{"compound": "hexagonal MoO3 (molybdenum oxide)", "space_group": "P63, No. 173", "method": "PET-MAD-S 1.6 (machine-learned potential)", "mean atomic volume [Å³ per atom]": 12.2, "experiment": "MoO3 (Pnma): volume 12.68 Å³/atom (diffraction)"}
{"compound": "cubic Ta2CrFe intermetallic", "space_group": "Fm-3m, No. 225", "system": "+2% biaxial strain parallel to (001)", "method": "r²SCAN+rVV10", "mean atomic volume [Å³ per atom]": 14.6}
{"compound": "BaSe3", "space_group": "Cmcm", "method": "TM", "mean atomic volume [Å³ per atom]": 32.7, "experiment": "BaSe3 (P-421m): volume 28.15 Å³/atom (diffraction)"}
{"compound": "tetragonal K2AgSbO4", "space_group": "I-4, No. 82", "system": "-1% biaxial strain parallel to (001)", "method": "r2SCAN meta-GGA", "mean atomic volume [Å³ per atom]": 18.1}